Calculated properties

## Zn4Si (I-42m), on the lattice of Au4Si
HSE06 results
calculated band gap: 0.0 eV

## H (#205), at 4 GPa
HSE06+D3 results
remark: doubtful: two programs disagree under rVV10
calculated band gap: 9.8 eV
experiment: H2 (solid, P63/mmc) at ambient pressure: band gap = 15.0 eV (solid molecular hydrogen)

## scheelite LuNbO$_4$, +1% biaxial strain in the (001) plane
HSE12s results
calculated band gap: 5.6 eV

## Cs$_3$Li$_2$P$_2$Rb (#6), +1.5% uniaxial strain along [100]
HSE06 results
calculated band gap: 1.6 eV

## Au$_2$CdI$_4$ (#111)
HSE06 results
calculated band gap: 1.9 eV

## WPt2 (I4/mmm), on the lattice of TaPt2
HISS+SOC results
calculated band gap: 0.0 eV

## KBiSe2 (R3m), at 3 GPa
GLLB-SC results
calculated band gap: 2.2 eV
experiment: KBiSe2 (R-3m) at ambient pressure: band gap = 1.09 eV (powder, diffuse reflectance)

## Pd3Te2 (R32)
vdW-DF results
calculated band gap: 0.0 eV